Computed values

SrAg₂(110) surface (No. 74), 8.2 Å film; GGA-PBE; average DOS within approximately ±0.2 eV of the Fermi level 0.491 states/eV per atom
M-YTaO4 (C2/c), Zr substituting for Y, 1 in 4; LDA (remark: doubtful); total spin magnetic moment of the cell 0.259 μB
HfTiZrNbO8 (P2); r²SCAN; average DOS within approximately ±0.4 eV of the Fermi level 0.242 states/eV per atom; spin polarization near E_F 77.20 %; largest local magnetic moment (spin contribution) 0.551 μB
InGaSe2 (P3m1), sheet, 1 layer; PET-OMat-S+D3(BJ) (machine-learned potential); cleavage energy 0.30 J/m²
VSe₂ (No. 164); optB88-vdW; average DOS within approximately ±0.2 eV of the Fermi level 0.809 states/eV per atom; Fermi velocity averaged over the Fermi surface 2.982 10⁵ m/s; largest local magnetic moment (spin contribution) 0.001 μB
delta′-NbN(10-10) surface, 10.2 Å film; GGA-PBEsol; average nearest-neighbor distance 2.152 Å; separation of the film's two opposite outermost atomic planes 9.015 Å; shortest interatomic distance 2.117 Å
AlN, germanium incorporated on the nitrogen sublattice, under +2.4% of biaxial strain in the (0001) plane, 1 in 24; r²SCAN+D3(BJ)-ATM; total spin magnetic moment of the cell 1 μB; largest local magnetic moment (spin contribution) 0.166 μB
GaSb, film with its surfaces parallel to the (110) planes, about 11 Å thick, with As for the outermost Sb; HSE06@PBE; calculated electronic band gap 0.84 eV
L12 Pd₃Fe, neutral vacant iron site, 32-atom cell; GGA-PBEsol; average outward breathing displacement of the defect's nearest neighbours 0.003 Å; maximum displacement of a host atom from its unrelaxed position 0.003 Å
MoReS₂Te₂ (No. 44), neutral sulfur on the molybdenum site, 24-atom cell, from the pure elements; r²SCAN+SOC (remark: doubtful: it includes the strain energy of another functional's geometry); formation energy 3.41 eV
SnSi₂Ge₃ (No. 156), neutral tin on the germanium site (site 1 of 6), 48-atom cell, from the pure elements; LDA; formation energy 0.22 eV
corundum-type Ti₂O₃(0001) surface (No. 167), 4.6 Å film; GGA-PBEsol; average nearest-neighbor distance 1.866 Å; separation of the film's two opposite outermost atomic planes 2.735 Å; shortest interatomic distance 1.830 Å
ordered Sc₀.₅Ga₀.₅N (No. 123); LDA (remark: doubtful: it includes the strain energy of another functional's geometry); mixing energy relative to ScN and GaN in the Fm-3m structure 96.50 meV/atom
ordered Sn₀.₂₅Si₀.₇₅ (No. 160); PET-OMat-S (machine-learned potential); average volume per atom 23.9 Å^3/atom
ordered Ga₀.₂Al₀.₈P(11-20) surface (No. 160), 5.8 Å film; SCAN; ionization potential (IP) 5.80 eV
NbCoSn half-Heusler(110) surface, 8.3 Å film; PET-OMat-S (machine-learned potential); surface energy γ 1.89 J/m²
PbB₂GeO₆ (No. 148); GGA-PBE; cell length a 4.850 Å; unit cell dimension c 16.84 Å
Mg₆SiSnGe (No. 44); MS2 (remark: doubtful: it includes the strain energy of another functional's geometry); enthalpy of formation -0.19 eV per atom
ordered ZrSTe₀.₅Se₀.₅, freestanding sheet; GGA-PBE (remark: doubtful); E_vac − E_F 4.99 eV
ordered W₀.₅Mo₀.₅Si₂ (No. 11); GGA-PBE; Debye temperature from elastic constants 658.6 K
CdTe(110) surface, 11.5 Å film; GGA-PBE; ionization potential (IP) 5.18 eV [experiment: ionisation energy = 5.78 eV ((110) face)]
PbHgS₂ (No. 160), arsenic incorporated on the sulfur sublattice (3-fold site), 12.5% As; r²SCAN+rVV10; cell length a 4.060 Å; unit cell dimension c 22.82 Å; ⟨d_NN⟩ (dopant site, 3-fold coordination) 2.599 Å; per-atom volume change ΔV/V_0 1.147 %
Pb6SeS5 (C2/m), (010) surface, 12.8 Å film; r²SCAN; ionization potential (IP) 4.76 eV
Cs₂PtH₃F₃(110) surface (No. 42), 12.4 Å film; r²SCAN; separation of the film's two opposite outermost atomic planes 11.74 Å; shortest interatomic distance 1.537 Å